C4H16N10O6Se (P-1): theory against experiment

Volume: calculated: r²SCAN+rVV10 8.84 Å³/atom | experiment: 9.23 Å³/atom (120 K, diffraction)